Simulation summary

Compound & Space group & Case & observed & Method & Remark & Result \\
\hline
ordered CaCd0.5Zn0.5Se2 & R3m & - & - & PBEsol & - & ΔH_f -1.1 eV/atom \\
Ga6N2SbAs3 & P1 & - & - & r2SCAN & - & volume 19 Å^3/atom \\
SnGe5S2Te4 & Cm & +2% uniaxial strain along [100] & - & PET-MAD-S 1.6 (machine-learned potential) & - & volume 27 Å^3/atom \\
La6ZnGaIn4 & I4/mmm & - & - & PBEsol & - & B_0 54 GPa \\
Mg4Cd2TeSe5 & P1 & - & - & PBEsol & - & ΔH_f -0.9 eV/atom \\
OsPdBi & F-43m & - & - & PBEsol & - & mean density of states in a window of roughly ±0.2 eV centred on E_F 0.587 states/eV per atom; Fermi-surface average of v_F 5.684 10⁵ m/s \\
ScZnAlO4 & R3m & -1.2% uniaxial strain along [0001] & - & DD-RSH-CAM & - & computed smallest valence-to-conduction band gap at the same k-point 6.715 eV \\
AlPS2Se2 & P1 & - & - & r2SCAN & without LO-TO splitting & highest optical phonon frequency at Γ 522 cm^-1 \\
TlScTe2 & R3m & - & - & PET-OMat-S (machine-learned potential) & - & lowest Γ-point phonon frequency excluding acoustic modes (imaginary reported as negative) 42.20 cm^-1 \\
HfTi2IrAu2Al3 & Amm2 & - & - & HSE06 & - & computed electronic band gap 0.0 eV \\
RhAl5 & P4/mmm & - & - & r2SCAN & - & mean density of states in a window of roughly ±0.2 eV centred on E_F 0.314 states/eV per atom; intraband plasma frequency ω_p (isotropic average) 6.989 eV; intraband plasma frequency ω_p (E ∥ c) 6.415 eV; orientationally averaged ρλ figure of merit 9.966 10⁻¹⁶ Ω m²; ab-plane ρ × λ 9.391 10⁻¹⁶ Ω m²; c-axis resistivity–mean free path product 11.36 10⁻¹⁶ Ω m² \\
ordered Sn0.5Ge2.5C & Cmm2 & - & - & LDA & - & lowest Γ-point phonon frequency excluding acoustic modes (imaginary reported as negative) 88.78 cm^-1 \\
GaAl3P3Sb & Pmm2 & - & - & r2SCAN & doubtful & CBM effective mass 0.30 m_e \\
ordered Sn0.1Ge0.3Si0.6 & I-4m2 & -3% uniaxial strain along [110], other dimensions held & - & PET-MAD-S 1.6 (machine-learned potential) & without LO-TO splitting & highest optical phonon frequency at Γ 494 cm^-1 \\
Mg3RhGa2 & Immm & +1% uniaxial strain along [100] & - & optB86b-vdW & - & mean density of states in a window of roughly ±0.2 eV centred on E_F 0.453 states/eV per atom \\
SbInSe3 & P21/m & - & - & PBEsol & - & lowest Γ-point phonon frequency excluding acoustic modes (imaginary reported as negative) 45.79 cm^-1 \\
YSc2AlN4 & R-3m & at 9 GPa & - & r²SCAN+SOC & - & computed smallest valence-to-conduction band gap at the same k-point 1.569 eV \\
YSeCl & F-43m & - & - & HSE06 & - & ΔH_f -2.2 eV/atom \\
MgGeO3 (magnesium metagermanate) & P21/m & +1.2% biaxial strain in the (001) plane & unstrained MgGeO3 (R-3): highest zone-centre phonon = 719 cm⁻¹ (powder, 293 K, Raman spectroscopy) & rVV10 & without LO-TO splitting & highest optical phonon frequency at Γ 801 cm^-1 \\
In2C & P63/mmc & - & - & PET-MAD-S 1.6 (machine-learned potential) & - & ΔH_f 0.7 eV/atom \\
Ta3W3N4 & P4mm & - & - & PBEsol & - & ΔH_f -0.8 eV/atom \\
TiMo2Ru3 & P4/mmm & on the lattice of TiTa2Ru3 & - & MS-PBEl & - & mean density of states in a window of roughly ±0.2 eV centred on E_F 1.151 states/eV per atom \\
Na4Cl3Br & Pm-3m & - & - & BEEF-vdW & - & volume 24 Å^3/atom \\
Ru3Ni & P-6m2 & - & - & LDA & - & mean density of states in a window of roughly ±0.2 eV centred on E_F 0.924 states/eV per atom; Fermi-surface average of v_F 4.196 10⁵ m/s \\
cubic calcium metasilicate perovskite & - & -1% uniaxial strain along [001] & - & HSE06 & - & lowest Γ-point phonon frequency excluding acoustic modes (imaginary reported as negative) 230.2 cm^-1 \\
Fr2NbSeCl5 & I4mm & - & - & PBEsol & - & volume 32 Å^3/atom \\
Sc6AlGaSi4 & C2/m & -1.6% biaxial strain in the (001) plane & - & vdW-DF2 & - & volume 19 Å^3/atom \\
Li5NBr2 & Immm & - & - & LDA & - & volume 16 Å^3/atom \\
D022 VNi3 & I4/mmm & -1.5% biaxial strain in the (001) plane & unstrained VNi3 (I4/mmm): volume = 11.14 Å³/atom (diffraction) & HSE06 & - & volume 11 Å^3/atom \\
RbMg4P2As & P4/mmm & +3.6% uniaxial strain along [100] & - & PBEsol & - & energy relative to the unstrained structure 7.854 meV per atom; uniaxial tensile stress (negative in compression) 2.826 GPa \\
RbTlI2O6 & Pm & - & - & PBEsol & - & CBM effective mass 0.46 m_e \\
Cu3TaSe2STe & Cm & - & - & optB88-vdW & - & alloy formation enthalpy from the R3m parent compounds Cu3TaS3Te and Cu3TaSe3Te -0.040 meV per atom \\